DFT results

CdBeSSe (space group Pmn21, No. 31), +0.8% isotropic strain within the (001) plane by DFT-PBEsol (remark: without LO-TO splitting) => highest zone-center phonon frequency 561 cm⁻¹
ordered AlP0.25As0.25Sb0.5 (space group Pmm2, No. 25) by SevenNet-l3i5 (machine-learned potential) (remark: without LO-TO splitting) => highest zone-center phonon frequency 369 cm⁻¹
BiSF (space group P3m1, No. 156) by SevenNet-l3i5+D3(BJ) (machine-learned potential) (remark: without LO-TO splitting) => highest zone-center phonon frequency 285 cm⁻¹
Ta2In (space group I4/mmm, No. 139), cell parameters taken from V2In by DFT (r2SCAN) (remark: without LO-TO splitting) => highest zone-center phonon frequency 232 cm⁻¹
Ag2CdI4 (space group P-42m, No. 111) by DFT-PBEsol (remark: without LO-TO splitting) => highest zone-center phonon frequency 145 cm⁻¹
beta-Si3N4, -2% [0001] uniaxial strain by DFT (r2SCAN) (remark: without LO-TO splitting) => highest zone-center phonon frequency 1088 cm⁻¹ [lab value: unstrained Si3N4 (beta, P63/m): highest zone-centre phonon = 1045 cm⁻¹ (ceramic, 300 K, micro-Raman)]
InGa3P3Bi (space group R3m, No. 160) by DFT-PBEsol (remark: without LO-TO splitting) => highest zone-center phonon frequency 352 cm⁻¹
ordered GeS0.2Se0.6Te0.2 (space group I4mm, No. 107) by DFT-PBEsol (remark: without LO-TO splitting) => highest zone-center phonon frequency 253 cm⁻¹
Hf2Co (space group P-3m1, No. 164) by DFT-PBEsol (remark: without LO-TO splitting) => highest zone-center phonon frequency 168 cm⁻¹
As2Te5 (space group C2/m, No. 12) by DFT (LDA) (remark: without LO-TO splitting) => highest zone-center phonon frequency 188 cm⁻¹
Mn3PdC (space group Pm-3m) by HISS (remark: not the ground state; without LO-TO splitting) => highest zone-center phonon frequency 596 cm⁻¹
MgYAlPb2 (space group P3m1) by hybrid DFT (HSE06) (remark: without LO-TO splitting) => highest zone-center phonon frequency 238 cm⁻¹
NaGaO2 (space group R-3m, No. 166), +3% isotropic strain within the (0001) plane by hybrid DFT (HSE06) (remark: without LO-TO splitting) => highest zone-center phonon frequency 556 cm⁻¹
ordered MgSe0.4Te0.6 (space group I-4m2, No. 119) by DFT (r2SCAN) (remark: without LO-TO splitting) => highest zone-center phonon frequency 303 cm⁻¹
ZnCdSSe (space group Cm), at 1 GPa by DFT (r2SCAN) (remark: without LO-TO splitting) => highest zone-center phonon frequency 304 cm⁻¹
ordered AlP0.25As0.75 (space group Amm2, No. 38), under 4 GPa by DFT (r2SCAN) (remark: without LO-TO splitting) => highest zone-center phonon frequency 432 cm⁻¹
PtSnTe3S (space group P3m1), +0.5% uniaxial strain along [11-20] by rVV10 (remark: without LO-TO splitting) => highest zone-center phonon frequency 208 cm⁻¹
ordered RbIn0.5Ga0.5S2 (space group P2/m, No. 10) by optPBE-vdW (remark: without LO-TO splitting) => highest zone-center phonon frequency 285 cm⁻¹
ordered LiBa0.5Sr0.5P (space group P-3m1, No. 164) by SevenNet-l3i5 (machine-learned potential) (remark: without LO-TO splitting) => highest zone-center phonon frequency 356 cm⁻¹
Ba3Bi2O5Se (space group P4/mmm, No. 123) by SevenNet-0 (machine-learned potential) (remark: without LO-TO splitting) => highest zone-center phonon frequency 491 cm⁻¹
Ni2CuIn (space group I4/mmm, No. 139) by DFT-PBEsol (remark: without LO-TO splitting) => highest zone-center phonon frequency 253 cm⁻¹
β-WB (space group Cmcm) by optB88-vdW (remark: without LO-TO splitting) => highest zone-center phonon frequency 622 cm⁻¹
WNi2 (space group Cmcm) by SevenNet-0 (machine-learned potential) (remark: without LO-TO splitting) => highest zone-center phonon frequency 221 cm⁻¹
GeSb2Te4 (space group R3m, No. 160), -1% isotropic strain within the (0001) plane by r²SCAN+rVV10 (remark: without LO-TO splitting) => highest zone-center phonon frequency 191 cm⁻¹ [lab value: GeSb2Te4 (alloy, R-3m): highest zone-centre phonon = 172.5 cm⁻¹ (film, Raman scattering at 633 nm)]